Calculated properties

1. ZB ZnO containing 58.3% magnesium (cation basis), fully relaxed, single Mg28Zn20O48 SQS: DFT (PBEsol) (remark: not checked against measurements) unit-cell edge length a 4.559 angstrom
2. wurtzite AlN co-doped with Mg on 2.08% of cation sites and O on 2.08% of anion sites, fully relaxed, single Al47MgN47O SQS: hybrid DFT (HSE06) (remark: not checked against measurements) unit-cell edge length a 3.109 angstrom, lattice parameter c 4.970 angstrom
3. Y-doped polar orthorhombic Hf0.5Zr0.5O2 (Pca2₁) with Y on 6.25% of cation sites and charge-compensating vacancies on 1.56% of O sites, (111) growth plane, +2% biaxial strain, disorder represented by a single quasi-random Hf15Zr15Y2O63 supercell: DFT (r2SCAN) (remark: not checked against measurements) unit-cell edge length a 5.319 angstrom, b 5.111 angstrom, lattice parameter c 5.139 angstrom
4. polar orthorhombic (Pca21) ZrO2 with Sc on 3.12% of the cation sites and Ta on 3.12% of the cation sites, fully relaxed, single Zr30ScTaO64 SQS: DFT-LDA (remark: not checked against measurements) unit-cell edge length a 5.207 angstrom, b 5.008 angstrom, lattice parameter c 5.024 angstrom
5. a (101) superlattice of rutile TiO2 and SnO2, 2 and 1 cation planes in turn, stress-free, space group P21/c, the ideal rutile cell's axes: DFT (PBEsol) (remark: not checked against measurements; the rutile cell can't hold a distortion that may lower it) unit-cell edge length a 4.665 angstrom, lattice constant b 4.671 angstrom, c 3.046 angstrom, volume per formula unit 33.19 Å^3, maximum angular distortion of the unit cell from 90° 0.1 °
6. NaCl-type Al0.75Sc0.25N with Lu substituting 8.33% of the cations, fully relaxed, single Al32Sc12Lu4N48 SQS: DFT-LDA (remark: not checked against measurements) unit-cell edge length a 4.203 angstrom
7. AlN in the B4 (wurtzite) structure, (0001) film, 0% epitaxial strain: DFT-LDA (remark: not checked against measurements) unit-cell edge length a 3.088 angstrom, lattice parameter c 4.944 angstrom
8. B-doped polar orthorhombic ZrO2 (Pca2₁) with B on 6.25% of cation sites and charge-compensating vacancies on 1.56% of O sites, fully relaxed, single Zr30B2O63 SQS: hybrid DFT (HSE06) (remark: not checked against measurements) unit-cell edge length a 5.263 angstrom, b 5.045 angstrom, lattice parameter c 5.089 angstrom
9. beryllium- and tin-codoped wurtzite AlN, with 8.33% and 8.33% of cation sites occupied, respectively, fully relaxed, single Al40Be4Sn4N48 SQS: DFT (PBEsol) (remark: not checked against measurements) unit-cell edge length a 3.126 angstrom, lattice parameter c 5.000 angstrom
10. layered hexagonal (held flat) GaN with Zn on 25% of the cation sites and Zr on 25% of the cation sites, stress-free, one quasi-random Ga24Zn12Zr12N48 cell: DFT-LDA (remark: not checked against measurements) unit-cell edge length a 3.417 angstrom, lattice parameter c 4.634 angstrom
11. o-HfO2 (Pca2₁, polar), (101) film, +1% epitaxial strain: DFT-LDA (remark: not checked against measurements) unit-cell edge length a 5.185 angstrom, b 5.027 angstrom, lattice parameter c 5.002 angstrom
12. layered hexagonal (held flat) GaN with Nd on 16.7% of the cation sites, stress-free, one quasi-random Ga40Nd8N48 cell: DFT-LDA (remark: not checked against measurements) unit-cell edge length a 3.411 angstrom, lattice parameter c 4.829 angstrom
13. wurtzite Ga0.75Sc0.25N with La on 16.7% of the cation sites, stress-free, one quasi-random Ga28Sc12La8N48 cell: DFT (r2SCAN) (remark: not checked against measurements) unit-cell edge length a 3.419 angstrom, lattice parameter c 5.337 angstrom
14. (001)-oriented rock-salt MgO/BeO superlattice, P21 structure at zero stress, 5 + 1 cation planes per period, a ≤ b (pseudocubic): DFT (PBEsol) (remark: not checked against measurements; functionals give different space groups) unit-cell edge length a 4.226 angstrom, lattice constant b 4.232 angstrom, c 4.080 angstrom, volume per formula unit 18.24 Å^3, maximum angular distortion of the unit cell from 90° 0.4 °
15. rutile TiO2, (001) film at +1% biaxial strain, space group I212121, the ideal rutile cell's axes a ≤ b: r2SCAN+rVV10 (remark: not checked against measurements; its symmetry isn't settled) unit-cell edge length a 4.630 angstrom, lattice constant b 4.630 angstrom, c 2.934 angstrom, volume per formula unit 31.45 Å^3
16. rutile TiO2 with 4 Ti replaced by Ta, plus 1 Ti vacancy, per 12 formula units, most stable configuration found, fully relaxed, Pm symmetry, ideal rutile axes, a ≤ b: r2SCAN+rVV10 (remark: not checked against measurements; the rutile cell can't hold a distortion that may lower it) unit-cell edge length a 4.652 angstrom, lattice constant b 4.652 angstrom, c 2.999 angstrom, volume per formula unit 32.45 Å^3, maximum angular distortion of the unit cell from 90° 0.1 °
17. 211 MAX phase Ta2AlC: DFT (r2SCAN) lattice parameter along the a axis 3.076 angstrom, c 13.930 angstrom [measured: a = 3.07, c = 13.8 Å (MAX phase)]
18. polar orthorhombic (Pca21) Hf0.5Zr0.5O2 with Ti on 6.25% of the cation sites, (001) film at +1% biaxial strain, one quasi-random Hf15Zr15Ti2O64 cell: DFT (r2SCAN) (remark: not checked against measurements) unit-cell edge length a 5.318 angstrom, b 5.081 angstrom, lattice parameter c 5.042 angstrom
19. wurtzite Al0.67Sc0.33N alloyed with B at 16.7% of the cation sites, (0001) growth plane, -3% biaxial strain, disorder represented by a single quasi-random Al24Sc16B8N48 supercell: DFT (PBEsol) (remark: not checked against measurements) unit-cell edge length a 3.126 angstrom, lattice parameter c 4.991 angstrom
20. polar orthorhombic (Pca21) ZrO2 with Gd on 6.25% of the cation sites, Ga on 6.25% of the cation sites and compensating vacancies on 3.12% of the O sites, stress-free, one quasi-random Zr28Gd2Ga2O62 cell: hybrid DFT (HSE06) (remark: not checked against measurements) unit-cell edge length a 5.277 angstrom, b 5.080 angstrom, lattice parameter c 5.113 angstrom
21. NaCl-type AlN with Er substituting 4.17% of the cations, fully relaxed, single Al46Er2N48 SQS: DFT (r2SCAN) (remark: not checked against measurements) unit-cell edge length a 4.087 angstrom
22. AlN:In (8.33 cat%), layered hexagonal structure with the layers fixed flat, in-plane lattice fixed to that of wurtzite (0001) at 0% biaxial strain, one Al44In4N48 special quasirandom structure: r2SCAN+rVV10 (remark: not checked against measurements) unit-cell edge length a 3.138 angstrom, lattice parameter c 4.523 angstrom
23. layered hexagonal polymorph of AlN (kept unbuckled) with scandium on 50% of all metal sites and every other basal plane left dopant-free, supercell of Al24Sc24N48, σij = 0 for all components: DFT (r2SCAN) unit-cell edge length a 3.525 angstrom, lattice parameter c 4.349 angstrom
24. o-ZrO2 (Pca2₁, polar), (001) film, +1% epitaxial strain: DFT (PBEsol) (remark: not checked against measurements) unit-cell edge length a 5.309 angstrom, b 5.101 angstrom, lattice parameter c 5.039 angstrom
25. (Mg, Mo)-codoped AlN in the rocksalt structure (25% and 8.33% of cation sites, respectively), fully relaxed, single Al32Mg12Mo4N48 SQS: DFT (r2SCAN) (remark: not checked against measurements) unit-cell edge length a 4.144 angstrom
26. ZrO2 (polar orthorhombic, Pca2_1) with Al on 6.25% of cation sites and O-site vacancies of which 1.56% of O sites are compensating and 3.12% uncompensated, fully relaxed, single Zr30Al2O61 SQS: r2SCAN+rVV10 (remark: not checked against measurements) unit-cell edge length a 5.244 angstrom, b 5.035 angstrom, lattice parameter c 5.045 angstrom
27. anatase TiO2:Al (2 Al replacing Ti, 1 O vacancy, 12-formula-unit cell), most stable of the configurations tested, unstressed C2/m structure, axes as in ideal anatase with a ≤ b: r2SCAN+rVV10 (remark: not checked against measurements) unit-cell edge length a 3.659 angstrom, lattice constant b 3.804 angstrom, c 9.689 angstrom, volume per formula unit 33.69 Å^3, maximum angular distortion of the unit cell from 90° 2.2 °
28. polar orthorhombic (Pca21) HfO2 with Gd on 6.25% of the cation sites, Sc on 6.25% of the cation sites and compensating vacancies on 3.12% of the O sites, stress-free, one quasi-random Hf28Gd2Sc2O62 cell: hybrid DFT (HSE06) (remark: not checked against measurements) unit-cell edge length a 5.252 angstrom, b 5.053 angstrom, lattice parameter c 5.106 angstrom
29. TaBe12 (I4/mmm): DFT (r2SCAN) lattice parameter along the a axis 7.303 angstrom, c 4.194 angstrom [measured: a = 7.322, c = 4.247 Å (ThMn12 type, X-ray diffraction)]
30. (010) 180° DW in polar Pca21-phase Hf0.982Si0.018O2, opposite tetragonal pattern on the two sides, polar layers in registry, local Pbca structure, one random alloy configuration, 168-site supercell: r2SCAN+rVV10 single-domain lattice parameter a 5.241 angstrom, lattice constant b (of a single domain) 5.007 Å, lattice parameter c of a single domain 5.038 angstrom
31. orthorhombic intermetallic BaSn (Cmcm, orthorhombic), lattice parameters ordered b > a > c: DFT (r2SCAN) lattice parameter along the a axis 5.373 angstrom, lattice constant b 12.636 angstrom, c 4.708 angstrom [measured: a = 5.31, b = 12.485, c = 4.65 Å (on the paper's own axes)]
32. vacancy-compensated Y-doped Pca2₁ ZrO2 (Y on 6.25% of cation sites, vacancies on 1.56% of O sites) with the dopants filling adjacent cation planes normal to b in turn, supercell of Zr30Y2O63, σij = 0 for all components: DFT (PBEsol) unit-cell edge length a 5.267 angstrom, b 5.066 angstrom, lattice parameter c 5.096 angstrom